First-principles data

Q: What does SCAN give for rock-salt BaSe (remark: without LO-TO splitting)?
A: The maximum zone-center phonon frequency (no LO-TO splitting) is 107 cm-1.
Experiment gives it a highest zone-centre phonon of 100 cm⁻¹ (infrared reflection TO mode).

Q: What does r²SCAN+rVV10 give for 2H-SnS₂ (remark: without LO-TO splitting)?
A: The maximum zone-center phonon frequency (no LO-TO splitting) is 344 cm-1.
Experiment gives it a highest zone-centre phonon of 339 cm⁻¹ (single crystal, room-temperature far-infrared reflectivity).

Task: estimate the PBE+D3 result for BiCu₃S₃ (P2₁2₁2₁, No. 19) (remark: it relaxed far from the starting structure; without LO-TO splitting).
Answer: maximum zone-center phonon frequency (no LO-TO splitting) 362 cm-1
In the lab, BiCu3S3 (P212121) shows a highest zone-centre phonon of 331 cm⁻¹ (film, Raman).

Q: What does SCAN give for orthorhombic Ta₃N₅ (remark: without LO-TO splitting)?
A: The maximum zone-center phonon frequency (no LO-TO splitting) is 901 cm-1.
In the lab, Ta3N5 (orthorhombic Ta3N5, Cmcm) shows a highest zone-centre phonon of 910 cm⁻¹ (film, 300 K, Raman spectroscopy).

Task: estimate the BEEF-vdW result for wurtzite CdS (remark: without LO-TO splitting).
Answer: maximum zone-center phonon frequency (no LO-TO splitting) 277 cm-1
Measurements on CdS (F-43m) find a highest zone-centre phonon of 246 cm⁻¹ (film, 4.1 nm, 100 K, in situ resonant Raman).

Q: What does r²SCAN-L give for wurtzite AlN (P6₃mc, No. 186) (remark: without LO-TO splitting)?
A: The maximum zone-center phonon frequency (no LO-TO splitting) is 732 cm-1.
As measured, AlN (F-43m) has a highest zone-centre phonon of 646 cm⁻¹ (film, infrared spectroscopic ellipsometry).

Q: What does LAK give for tetragonal BiOBr (P4/nmm, No. 129) (remark: without LO-TO splitting)?
A: The maximum zone-center phonon frequency (no LO-TO splitting) is 463 cm-1.

Task: estimate the rev-vdW-DF2 result for monoclinic Ga2S3 (Cc) (remark: without LO-TO splitting).
Answer: maximum zone-center phonon frequency (no LO-TO splitting) 382 cm-1
Experimentally, it has a highest zone-centre phonon of 411 cm⁻¹ (powder, infrared spectroscopy).

Q: What does B3LYP give for Be (P63/mmc) (remark: without LO-TO splitting)?
A: The maximum zone-center phonon frequency (no LO-TO splitting) is 679 cm-1.

Task: estimate the RPBE result for zinc-blende HgSe (F-43m) (remark: without LO-TO splitting).
Answer: maximum zone-center phonon frequency (no LO-TO splitting) 98 cm-1
In the lab, it shows a highest zone-centre phonon of 133 cm⁻¹ (90 K, Raman scattering).

Q: What does r²SCAN0 give for Sc₃CrO₆ (R-3, No. 148) (remark: without LO-TO splitting)?
A: The maximum zone-center phonon frequency (no LO-TO splitting) is 729 cm-1.

Q: What does DFT-PBEsol give for perovskite TbMnO₃ (remark: without LO-TO splitting)?
A: The maximum zone-center phonon frequency (no LO-TO splitting) is 637 cm-1.
Experimentally, it has a highest zone-centre phonon of 644.4 cm⁻¹ (orthorhombic perovskite, single crystal, 300 K, far-infrared reflectivity).